Crystal  Symmetry  experiment  Theory  a-axis lattice constant [Å]  c [Å]
In2BP3O12  P63/m  a = 8.17, c = 7.737 Å (293 K, diffraction)  HSE06  8.252  7.815